DFT results

DFT-PBEsol gives Sc8C4S2TeSe (Imm2) a DOS within ~0.4 eV of E$_F$ of 0.177 states/eV per atom.

DFT (r2SCAN) predicts that C$_6$H$_{17}$AsN$_2$O$_5$ (P$\bar{1}$) (remark: doubtful: it includes the strain energy of another functional's geometry) has a heat of formation of -0.49 eV per atom.

PET-MAD-S 1.6 (machine-learned potential) gives Li$_2$CuTaSe$_2$S$_2$ (Fmm2) a lowest optical-branch frequency at the BZ center (negative for an imaginary mode) of 65.49 cm⁻¹.

HSEsol gives CdSiO$_3$ (P2$_1$/c) a computed energy gap of 4.30 eV. Experimentally, it has a band gap of 5.1 eV (powder, 10 K, synchrotron UV-VUV luminescence excitation edge).

rVV10 predicts that V$_5$MoFe$_4$ (P4/mmm) (remark: doubtful) has a spin polarization around the Fermi energy of 49.89 %.

TM gives BaCuZn2 (Cmcm) (-0.75% uniaxial strain along [100]) a DOS within ~0.2 eV of E$_F$ of 0.493 states/eV per atom.

DFT (r2SCAN) gives D03 Fe3Ga (Fm-3m) (remark: doubtful) a heat of formation of -0.06 eV per atom.

DFT-PBEsol predicts that MgLa$_2$TaO$_6$ (R$\bar{3}$) ((11$\bar{2}$0)-plane biaxial strain: -1%) has a volume per atom of 12.4 Å3/atom.

DFT-PBEsol predicts that YScTe (P4/nmm) has a single-crystal elastic constant C33 of 126.7 GPa, a single-crystal elastic constant C44 of 42.21 GPa, a Poisson's ratio (Voigt–Reuss–Hill average) of 0.288, a longitudinal wave velocity of the polycrystalline aggregate of 4.560 km/s, a polycrystalline shear wave velocity of 2.487 km/s and a Debye temperature from elastic constants of 285.7 K.

HSEsol gives C$_3$H$_6$N$_8$ (P$\bar{1}$) (external pressure of 0.5 GPa) (remark: doubtful) a directional harmonic mean hole mass ⟨1/m$_h$*⟩⁻¹ of 2.490 m_0.

DFT (r2SCAN) predicts that MgZn$_3$Se$_2$Te$_2$ (Cmm2) has a crystal density of 4.946 g cm⁻³, a mean distance to the closest neighbouring atom of 2.541 Å, a unit cell dimension a of 8.424 Å, a unit-cell edge length b of 8.493 Å, a c lattice constant of 5.947 Å and a ⟨d$_{NN}$⟩ (Zn site, 4-fold coordination) of 2.565 Å.

DFT (r2SCAN) predicts that LiCuAg$_3$Zn$_4$ (Imm2) ((010)-plane biaxial strain: +1%) has a unit cell dimension a of 3.997 Å, a unit-cell edge length b of 8.063 Å, a c lattice constant of 8.298 Å, a crystal density of 8.141 g cm⁻³, a mean distance to the closest neighbouring atom of 2.615 Å and a shortest center-to-vertex distance in the Li coordination polyhedron of 2.613 Å.